crystal, symmetry, system, method, remark, result, experiment
CdGa2O4 spinel, -, "neutral H_{i}, calculated in a cell of 28 atoms", LDA, -, calculated largest eigenvalue gap in the neighborhood of the Fermi level 1.483 eV; calculated energy separation between the highest filled and lowest empty states 0.000 eV, "undoped CdGa2O4 (Fd-3m): band gap 3.5 eV (powder, diffuse reflectance)"
tetragonal SrTiO3, I4/mcm, -, PBEsol, -, calculated largest eigenvalue gap in the neighborhood of the Fermi level 1.922 eV; calculated energy separation between the highest filled and lowest empty states 1.922 eV, "band gap 3.25 eV (perovskite, single crystal, 8 K, time-gated photoluminescence)"
orthorhombic BaZnOS, No. 63, "In_{Zn}, dopant: In, 25%", MS2, -, calculated largest eigenvalue gap in the neighborhood of the Fermi level 1.698 eV; calculated energy separation between the highest filled and lowest empty states 0.000 eV, "undoped BaZnOS (Cmcm): band gap 3.9 eV (powder, diffuse reflectance)"
trigonal BeMgO2, No. 156, -, HSE06@PBE, -, calculated largest eigenvalue gap in the neighborhood of the Fermi level 6.136 eV; calculated energy separation between the highest filled and lowest empty states 6.136 eV, -
MgO2, Pa-3, "Cl substituting for O, 6.25% Cl", PBE, -, calculated largest eigenvalue gap in the neighborhood of the Fermi level 1.279 eV; calculated energy separation between the highest filled and lowest empty states 1.279 eV, "MgO2 (Pa-3): optical gap 4.41 eV (nanostructure, UV-Vis absorption)"
8H-SiC, -, -, PBE, -, calculated largest eigenvalue gap in the neighborhood of the Fermi level 1.778 eV; calculated energy separation between the highest filled and lowest empty states 1.778 eV, "band gap 2.86 eV (8H, indirect, exciton gap)"
monoclinic SnTi2O6, No. 5, "neutral Li_{i}, calculated in a cell of 36 atoms", HSE06, -, calculated largest eigenvalue gap in the neighborhood of the Fermi level 3.605 eV; calculated energy separation between the highest filled and lowest empty states 1.246 eV; total magnetic moment per cell 1 μ_B; largest single-site spin moment (m_max) 0.106 μ_B, -
monoclinic SeS, No. 3, "neutral O_{i}, calculated in a cell of 24 atoms", TPSS, -, calculated largest eigenvalue gap in the neighborhood of the Fermi level 0.935 eV; calculated energy separation between the highest filled and lowest empty states 0.935 eV, -
willemite-II Si3N4, -, "neutral H_{i}, calculated in a cell of 28 atoms", LDA, -, calculated largest eigenvalue gap in the neighborhood of the Fermi level 3.816 eV; calculated energy separation between the highest filled and lowest empty states 0.000 eV, undoped Si3N4 (amorphous): band gap 5.0 eV (stoichiometric)
trigonal S, No. 152, "neutral O_{i}, calculated in a cell of 24 atoms", PBEsol, -, calculated largest eigenvalue gap in the neighborhood of the Fermi level 1.872 eV; calculated energy separation between the highest filled and lowest empty states 1.872 eV, "undoped S (orthorhombic, Fddd): band gap 2.6 eV"
cubic MgZn3O4, No. 221, "neutral Zn_{Mg}, calculated in a cell of 32 atoms", PBE, -, calculated largest eigenvalue gap in the neighborhood of the Fermi level 0.959 eV; calculated energy separation between the highest filled and lowest empty states 0.959 eV, "MgZn3O4 (alloy, P63mc): band gap 3.83 eV (film, optical absorption)"
tetragonal NaAg2SbS4, No. 121, "neutral Na_{Sb}, calculated in a cell of 32 atoms", PBE, doubtful, calculated largest eigenvalue gap in the neighborhood of the Fermi level 0.349 eV, -